Computed values

PET-MAD-S 1.6 (machine-learned potential) run on TiSe2, freestanding sheet, in-plane εxx = εyy = -1.5% (remark: without LO-TO splitting) finished: highest optical phonon frequency at Γ = 328 cm-1
MACE-MPA-0 (machine-learned potential) run on TaMo2W4Al (P4/mmm, no. 123) (remark: without LO-TO splitting) finished: highest optical phonon frequency at Γ = 305 cm-1
GGA-PBEsol run on GaAl2PAs2 (P3m1, no. 156) (remark: without LO-TO splitting) finished: highest optical phonon frequency at Γ = 410 cm-1
PET-OMat-S (machine-learned potential) run on Ti4V2CN (P-3m1) (remark: without LO-TO splitting) finished: highest optical phonon frequency at Γ = 631 cm-1
MACE-MPA-0 (machine-learned potential) run on MoNbN2 (P4/mmm, no. 123) (remark: without LO-TO splitting) finished: highest optical phonon frequency at Γ = 349 cm-1
EAM (force field) run on fluorite-type Al2Cu (Fm-3m) (remark: without LO-TO splitting) finished: highest optical phonon frequency at Γ = 234 cm-1
r²SCAN run on Ti3C2Ge MAX phase (remark: without LO-TO splitting) finished: highest optical phonon frequency at Γ = 676 cm-1 [lab value: highest zone-centre phonon 664 cm⁻¹ (highest Raman-active mode, A1g, Raman spectroscopy)]
LDA run on ZnHgTe2 (R3m) (remark: without LO-TO splitting) finished: highest optical phonon frequency at Γ = 182 cm-1
LDA run on SnSi7 (P-43m, no. 215) (remark: without LO-TO splitting) finished: highest optical phonon frequency at Γ = 491 cm-1
PET-OMAD-S (machine-learned potential) run on NbAl5 (P6322) (remark: without LO-TO splitting) finished: highest optical phonon frequency at Γ = 360 cm-1
r²SCAN run on Ag2S (Pn-3m, no. 224) (remark: without LO-TO splitting) finished: highest optical phonon frequency at Γ = 367 cm-1
r²SCAN run on CdHgTe2 (P3m1, no. 156), uniaxial strain ε = +1% along [11-20] (remark: without LO-TO splitting) finished: highest optical phonon frequency at Γ = 139 cm-1
PET-OMat-S (machine-learned potential) run on Pb2FeNbO6 (Pmm2, no. 25) (remark: without LO-TO splitting) finished: highest optical phonon frequency at Γ = 777 cm-1
AM05 run on α-B (R-3m) (remark: without LO-TO splitting) finished: highest optical phonon frequency at Γ = 1185 cm-1
MACE-MPA-0 (machine-learned potential) run on Ge2SnTiO6 (P4/mmm, no. 123) (remark: without LO-TO splitting) finished: highest optical phonon frequency at Γ = 809 cm-1
SevenNet-l3i5 (machine-learned potential) run on Mg3ZnSi2O8 (Pmc21, no. 26) (remark: without LO-TO splitting) finished: highest optical phonon frequency at Γ = 940 cm-1
PET-OMAD-S (machine-learned potential) run on PdPtSbSn (P3m1, no. 156) (remark: without LO-TO splitting) finished: highest optical phonon frequency at Γ = 204 cm-1
PET-OMat-S (machine-learned potential) run on KScTi2O6 (P4/mmm) (remark: without LO-TO splitting) finished: highest optical phonon frequency at Γ = 814 cm-1
Tersoff (force field) run on SiGe (P3m1, no. 156), under an applied pressure of 4 GPa (remark: without LO-TO splitting) finished: highest optical phonon frequency at Γ = 543 cm-1 [lab value: Si0.5Ge0.5 (diamond-type random alloy, Fd-3m): highest zone-centre phonon 490 cm⁻¹ (film, 300 K, Raman scattering)]
GGA-PBE run on HfTa3C4 (Pm-3m, no. 221), +1% (111) biaxial strain (remark: without LO-TO splitting) finished: highest optical phonon frequency at Γ = 637 cm-1
GGA-PBEsol run on zinc-blende InAs (F-43m, no. 216), +2.4% (111) biaxial strain (remark: without LO-TO splitting) finished: highest optical phonon frequency at Γ = 205 cm-1 [lab value: unstrained InAs (F-43m): highest zone-centre phonon 216.3 cm⁻¹ (Raman line scan)]
CHGNet 0.3.0 (machine-learned potential) run on CaFe2ZrO6 (R3, no. 146) (remark: doubtful: it relaxed to a cell whose proportions differ from the given one's by over 8%; without LO-TO splitting) finished: highest optical phonon frequency at Γ = 642 cm-1
GFN1-xTB (tight binding) run on Co3Ni2Si10 (Immm, no. 71) (remark: without LO-TO splitting) finished: highest optical phonon frequency at Γ = 379 cm-1
PET-MAD-S 1.6 (machine-learned potential) run on Zn3SeTe2 (Imm2, no. 44) (remark: without LO-TO splitting) finished: highest optical phonon frequency at Γ = 210 cm-1
r²SCAN run on LaIrP (I41md, no. 109), -1.5% (110) biaxial strain (remark: without LO-TO splitting) finished: highest optical phonon frequency at Γ = 348 cm-1
GGA-PBE run on AuGaSi (F-43m, no. 216) (remark: without LO-TO splitting) finished: highest optical phonon frequency at Γ = 197 cm-1
PET-MAD-S 1.6+D3(BJ) (machine-learned potential) run on RbSnBr3 (Pm-3m, no. 221), +1% (111) biaxial strain, out-of-plane dimension fixed (remark: without LO-TO splitting) finished: highest optical phonon frequency at Γ = 57 cm-1
MACE-MPA-0 (machine-learned potential) run on Ta3VC2 (P63/mmc, no. 194) (remark: without LO-TO splitting) finished: highest optical phonon frequency at Γ = 647 cm-1
PET-OMAD-S (machine-learned potential) run on SrP2 (I4/mmm, no. 139) (remark: without LO-TO splitting) finished: highest optical phonon frequency at Γ = 586 cm-1
EAM (force field) run on Pd3Au5 (P4mm, no. 99) (remark: without LO-TO splitting) finished: highest optical phonon frequency at Γ = 175 cm-1
MACE-MPA-0 (machine-learned potential) run on AgAl (Pmmn) (remark: without LO-TO splitting) finished: highest optical phonon frequency at Γ = 255 cm-1
PBE+D3(BJ) run on Mg2CdCl6 (C2/m) (remark: without LO-TO splitting) finished: highest optical phonon frequency at Γ = 348 cm-1